Calculated properties

- HMnCl3 in P-1, sheet, 2 layers: HSE06 (remark: not the ground state) calculated energy band gap 4.66 eV
- WSb2S(110) surface in C2/m, #12, 15.6 Å thick film: HSE06 calculated energy band gap 0.00 eV
- AgZnInSe3 in Cm: HSE06 calculated energy band gap 0.92 eV
- Ta2Zr3C5 in C2/m, #12: HSEsol calculated energy band gap 0.00 eV
- CrV3Se8 in R-3m, #166, 2D form, 1L nanosheet: HSE06 calculated energy band gap 0.00 eV
- VIrCoAl in F-43m: HSE06 (remark: doubtful) calculated energy band gap 0.38 eV
- Pt3Rh(111) surface in Pm-3m, #221, 6.7 Å thick film: v2-sregTM calculated energy band gap 0.00 eV
- ordered Zr0.75Ti0.25Se2 in R-3m, #166, 2D form, 1L nanosheet: rev-vdW-DF2 (remark: doubtful: the gap is so narrow that the bands may be crossed or inverted) calculated energy band gap 0.12 eV
- Pb4SSeTe2 in Cm: sX-LDA calculated energy band gap 0.65 eV
- SnHgCu2S4(110) surface in Pmn2_1, #31, 10.1 Å thick film: HSE06 calculated energy band gap 1.33 eV; vs experimental value: bulk SnHgCu2S4 (I-42m): band gap = 0.83 eV (powder, UV/Vis/NIR diffuse reflectance)
- KHgSe, (001) film, about 7 Å thick (on the ordered crystal's own axes): LDA calculated energy band gap 0.90 eV
- ordered AlAs0.6Sb0.4 in Cm, #8: HSEsol calculated energy band gap 1.60 eV
- corundum-type In2O3 in R-3c, (11-20) surface, 8.3 Å film: HSE06 calculated energy band gap 2.09 eV; vs experimental value: bulk In2O3 (corundum (α), R-3c): optical gap = 3.7 eV
- chalcopyrite CuBSe2 in I-42d: LDA calculated energy band gap 1.62 eV
- α-cristobalite GeO2 in P41212: PBE0-1/3 calculated energy band gap 7.21 eV; vs experimental value: GeO2 (amorphous): optical gap = 5.6 eV (absorption edge, fused glass)
- Pt2SnBi in P-6m2: optB86b-vdW calculated energy band gap 0.00 eV